{"formula": "alpha′-Ag3In", "sg": "No. 221", "case": "-1% biaxial strain in the (001) plane", "xc": "GGA-PBEsol", "remark": "doubtful: the k-mesh, or the interpolation on it, may be too coarse", "energy difference ΔE with respect to the unstrained lattice [meV atom⁻¹]": -0.855, "mean in-plane normal stress in the tension-positive convention [GPa]": 0.157}
{"formula": "zinc-blende boron phosphide", "sg": "No. 216", "case": "+1% uniaxial strain along [111]", "measured": "unstrained BP (F-43m): volume 11.68 Å³/atom (diffraction)", "xc": "SevenNet-l3i5+D3(BJ) (machine-learned potential)", "average volume per atom [Å3/atom]": 11}
{"formula": "L21 HfNi2Sn", "measured": "volume 15.19 Å³/atom (diffraction)", "xc": "GGA-PBEsol", "average volume per atom [Å3/atom]": 15}
{"formula": "Ga2PN", "sg": "No. 115", "xc": "LDA", "average volume per atom [Å3/atom]": 15}
{"formula": "B2AsSb", "sg": "No. 115", "case": "+2% biaxial strain in the (100) plane", "xc": "PET-OMat-S (machine-learned potential)", "average volume per atom [Å3/atom]": 17}
{"formula": "K2Te", "sg": "Fm-3m", "case": "+2% biaxial strain in the (001) plane", "xc": "HSE06", "calculated lowest direct bandgap [eV]": 2.866}
{"formula": "full-Heusler LiPd2Ge", "case": "-2% uniaxial strain along [001]", "xc": "GGA-PBEsol", "in-plane ρλ product [10⁻¹⁶ Ω m²]": 7.655, "ρ0 × λ (∥ c) [10⁻¹⁶ Ω m²]": 8.398, "energy difference ΔE with respect to the unstrained lattice [meV atom⁻¹]": -0.560, "uniaxial normal stress (compression negative) [GPa]": 0.174}
{"formula": "hexagonal H2CdO2", "case": "-2.4% biaxial strain in the (0001) plane, other dimensions held", "xc": "LDA", "reciprocal of the direction-averaged inverse hole effective mass [mₑ]": 0.990, "energy difference ΔE with respect to the unstrained lattice [meV atom⁻¹]": 7.812, "mean in-plane normal stress in the tension-positive convention [GPa]": -5.329}
{"formula": "Na3OCl", "sg": "No. 221", "case": "+0.5% biaxial strain in the (001) plane", "measured": "unstrained Na3OCl (Pm-3m): volume 18.18 Å³/atom (diffraction)", "xc": "GGA-PBEsol", "average volume per atom [Å3/atom]": 18}
{"formula": "zinc-blende indium phosphide", "sg": "No. 216", "case": "+2% biaxial strain in the (111) plane", "measured": "unstrained InP (F-43m): volume 25.03 Å³/atom (diffraction)", "xc": "r²SCAN", "average volume per atom [Å3/atom]": 26}
{"formula": "GeSi7", "sg": "P3m1", "xc": "PET-OMAD-S (machine-learned potential)", "C44 [GPa]": 40.12, "Poisson's ratio (Voigt–Reuss–Hill average)": 0.256, "empirical-model Hv [GPa]": 7.307, "polycrystalline longitudinal sound velocity [km s⁻¹]": 7.320, "polycrystalline transverse sound velocity [km s⁻¹]": 4.194, "Debye temperature derived from elastic moduli [K]": 508.4}
{"formula": "hexagonal PtSn", "case": "-2.4% biaxial strain in the (0001) plane", "xc": "GGA-PBEsol", "in-plane ρλ product [10⁻¹⁶ Ω m²]": 8.560, "ρ0 × λ (∥ c) [10⁻¹⁶ Ω m²]": 15.72, "energy difference ΔE with respect to the unstrained lattice [meV atom⁻¹]": 20.30, "mean in-plane normal stress in the tension-positive convention [GPa]": -6.903}
{"formula": "Mo2IrCu", "sg": "Pmm2", "xc": "GGA-PBEsol", "bulk modulus [GPa]": 285}
{"formula": "Sc2BGe2", "sg": "No. 139", "xc": "r²SCAN", "average DOS within approximately ±0.2 eV of the Fermi level [states/eV per atom]": 0.483}
{"formula": "zinc-blende cadmium sulfide", "sg": "No. 216", "case": "-2.25% biaxial strain in the (111) plane, other dimensions held", "xc": "PET-MAD-S 1.6 (machine-learned potential)", "energy difference ΔE with respect to the unstrained lattice [meV atom⁻¹]": 10.88, "mean in-plane normal stress in the tension-positive convention [GPa]": -3.216}
{"formula": "rock-salt SrS", "sg": "Fm-3m", "case": "-1% uniaxial strain along [001]", "measured": "unstrained SrS (NaCl type, Fm-3m): smallest direct gap 4.83 eV (single crystal, 2 K, direct gap at X point)", "xc": "GGA-PBEsol", "calculated lowest direct bandgap [eV]": 2.738}